Computed values

Within LDA, Si3Se4 in Pbam (uniaxially strained by +1.6% along [010]) (remark: doubtful: it relaxed to a cell whose proportions differ from the given one's by over 8%) is found to have a volume of 20.2 A^3/atom.

MgMnNi4Au2N2 in I4/mmm (-3% biaxial strain in the (100) plane) was studied in r2SCAN (remark: not the ground state), where its volume equals 11.4 A^3/atom.

BaAg2AlSn in Imm2 was studied in r2SCAN, where its volume equals 25.4 A^3/atom.

Within PBEsol, Y4Si3GeO14 in Pm is found to have a volume of 13.0 A^3/atom.

Ba2ZnF6 in P-3m1 was studied in mBEEF, where its volume equals 15.0 A^3/atom.

Within r2SCAN, Mg3CdTe3S in R3m is found to have a volume of 31.1 A^3/atom.

When NiSe (P63/mmc) is measured, the volume is 15.51 Å³/atom (diffraction). Within r2SCAN+rVV10, nickel monoselenide in P42/mmc is found to have a volume of 18.2 A^3/atom.

Au6Sb3Te2Se in Cm was studied in mBEEF, where its volume equals 22.5 A^3/atom.

Within PBEsol, V5Mo in P4/mmm is found to have a volume of 13.3 A^3/atom.

PbB2SnO6 in R-3 (uniaxially strained by +1% along [0001]) was studied in PBEsol, where its volume equals 12.1 A^3/atom.

Ta2Mo2CN in Imm2 was studied in PET-OMat-S (machine-learned potential), where its volume equals 13.1 A^3/atom.

Within WC, BaAuSn2Ge in I4mm is found to have a volume of 25.9 A^3/atom.

Within LAK, LaIrZn in P-6m2 is found to have a volume of 23.1 A^3/atom.

As measured, unstrained Ta3Au (Pm-3n) has a volume of 17.78 Å³/atom (diffraction). A15 Ta3Au (biaxially strained by -1% in the (001) plane) was studied in r2SCAN+SOC, where its volume equals 17.4 A^3/atom.

Within HSE06, ordered Zn0.8Cd0.2S0.6Se0.4 in I4mm is found to have a volume of 19.7 A^3/atom.

Within PBEsol+U, Y2CuZnAs2O2 in P-4m2 is found to have a volume of 16.2 A^3/atom.

Measurements on unstrained VSb2 (I4/mcm) find a volume of 20.18 Å³/atom (293 K, diffraction). Within r2SCAN+D3(BJ), vanadium diantimonide in I4/mcm (biaxially strained by -3% in the (110) plane) is found to have a volume of 18.8 A^3/atom.

Within PET-OMat-S (machine-learned potential), In3VO4 in Imm2 is found to have a volume of 20.4 A^3/atom.

Measurements on Si (Fd-3m) at ambient pressure find a volume of 20.02 Å³/atom (300 K, diffraction). Within EDIP (force field), elemental silicon in C2/m (under 2 GPa pressure) is found to have a volume of 20.9 A^3/atom.

CuGe2Bi3 in Imm2 was studied in LDA, where its volume equals 30.3 A^3/atom.

AgSnSb2 in Cmmm was studied in HSE06, where its volume equals 26.1 A^3/atom.

Within TM, Hf8Rh2AgAu in I4/mmm is found to have a volume of 19.2 A^3/atom.

TaNbAsN in Pc was studied in optB88-vdW, where its volume equals 16.7 A^3/atom.

Within PBEsol, La2AgZn3 in P-6m2 is found to have a volume of 22.0 A^3/atom.